Calculated properties

formula; symmetry; system; functional; result; experiment
Mo1 N2 W1; P-6m2; (0001) biaxial strain, ε = -1%; PET-MAD-S 1.6 (machine-learned potential); lowest optical phonon at the zone centre (negative if imaginary) 97.78 cm⁻¹; -
Ag3 Au3 Sn2; Pmm2; -; MACE-MPA-0 (machine-learned potential); lowest optical phonon at the zone centre (negative if imaginary) 34.36 cm⁻¹; -
4H-SiC; P63mc; external pressure of 6 GPa; PBEsol; "lowest optical phonon at the zone centre (negative if imaginary) 188.4 cm⁻¹; mean electronic relative permittivity 7.092"; SiC (4-layer polytype, P63mc) at ambient pressure: electronic permittivity 6.78 (along c, fit to measured refractive indices)
Ag1 Ru3; Cmmm; -; MACE-MPA-0 (machine-learned potential); lowest optical phonon at the zone centre (negative if imaginary) -81.60 cm⁻¹; -